lead ruthenium zirconium oxide (PbRu2ZrO6) (P4/mmm); MACE-MPA-0 (machine-learned potential); ΔE_f: -1.28 eV/atom
lithium cadmium tin sulfide (Li2CdSnS4) (I-42m); r2SCAN; ΔE_f: -1.03 eV/atom
ThRu2Ge2 (I4/mmm); PBEsol; ΔE_f: -0.71 eV/atom
Mg2TiZrO6 (P4/mcc); SevenNet-l3i5 (machine-learned potential); ΔE_f: -2.66 eV/atom
In3Ga2P4As (Imm2); PBEsol; ΔE_f: -0.25 eV/atom
Cs3Ag2Cl5 (P4/mmm); PBE; ΔE_f: -1.20 eV/atom
sodium zirconium tungsten chloride (Na2ZrWCl6) (P-3m1); MACE-MPA-0 (machine-learned potential) (remark: doubtful: it relaxed to a cell whose proportions differ from the given one's by over 8%); ΔE_f: -1.17 eV/atom
titanium iridium germanide (TiIrGe2) (Pmn21); AM05; ΔE_f: -0.46 eV/atom
Zr3CN (R3c); LDA; ΔE_f: -1.27 eV/atom
CuTa intermetallic (Cmcm); PBEsol; ΔE_f: 0.11 eV/atom
NiPt (Pm-3m); revPBE (remark: doubtful: it includes the strain energy of another functional's geometry); ΔE_f: 0.02 eV/atom [measured: NiPt (P4/mmm): formation enthalpy = -19 kJ/mol (298 K, calorimetry)]
Mg2LuLaFe2 intermetallic (Pnma); PBE; ΔE_f: 0.15 eV/atom
TlFeHfF7 (Cmcm); PBE+U; ΔE_f: -3.32 eV/atom
cubic perovskite rubidium calcium tribromide; LDA; ΔE_f: -2.28 eV/atom
Ga2AsSb (P-4m2); SCAN (remark: doubtful: it includes the strain energy of another functional's geometry); ΔE_f: -0.23 eV/atom
Ga3PAs2 (Cmc21); PET-MAD-S 1.6 (machine-learned potential); ΔE_f: -0.45 eV/atom
PtNi3Si4 (Pm); PBE; ΔE_f: -0.54 eV/atom
sodium silver sulfide (NaAg3S2) (Fd-3m); PW91 (remark: doubtful: it includes the strain energy of another functional's geometry); ΔE_f: -0.32 eV/atom
cobalt platinum palladium silicide (Co2PtPdSi4) (Pm); SCAN (remark: doubtful: it includes the strain energy of another functional's geometry); ΔE_f: -0.63 eV/atom
Ruddlesden–Popper Ba3O7Zr2; r2SCAN; ΔE_f: -3.48 eV/atom
GeN4SnZn2 (Pc); PBE+D3 (remark: doubtful: it includes the strain energy of another functional's geometry); ΔE_f: -0.12 eV/atom
SSeSnZn (P3m1); PBE (remark: doubtful: it relaxed to a cell whose proportions differ from the given one's by over 8%); ΔE_f: -0.48 eV/atom
antimony sesquioxide (P-421c); PBE+D3(BJ) (remark: doubtful: it includes the strain energy of another functional's geometry); ΔE_f: -1.28 eV/atom [measured: Sb2O3 (β, cubic, Fd-3m): formation enthalpy = -721 kJ/mol]
NaCr2Pd3 intermetallic (Imma); PBE; ΔE_f: 0.15 eV/atom
magnesium selenide (P63mc); WC (remark: doubtful: it includes the strain energy of another functional's geometry); ΔE_f: -1.24 eV/atom [measured: MgSe (NaCl type (B1), Fm-3m): formation enthalpy = -272 kJ/mol, or -1.41 eV/atom (298 K)]
TiTaW2Mo4 intermetallic (P4/mmm); PBEsol; ΔE_f: -0.14 eV/atom
indium scandium oxide (InSc3O6) (R3); SevenNet-0 (machine-learned potential); ΔE_f: -3.06 eV/atom
tantalum niobium phosphide (TaNb2P3) (Cm), Cm configuration, 25% heteroatomic pairs; PBE (remark: doubtful: it includes the strain energy of another functional's geometry); ΔE_f: -1.01 eV/atom
magnesium silicon nitride (P3m1); LDA; ΔE_f: -1.12 eV/atom
hafnium niobium molybdenum nitride (HfNb2MoN4) (P2/m); WC; ΔE_f: -1.34 eV/atom
CN3Ti4 (Pm-3m); PBE (remark: doubtful: it includes the strain energy of another functional's geometry); ΔE_f: -1.54 eV/atom
MoSeTe (P-6m2); r2SCAN (remark: doubtful: it includes the strain energy of another functional's geometry); ΔE_f: -0.50 eV/atom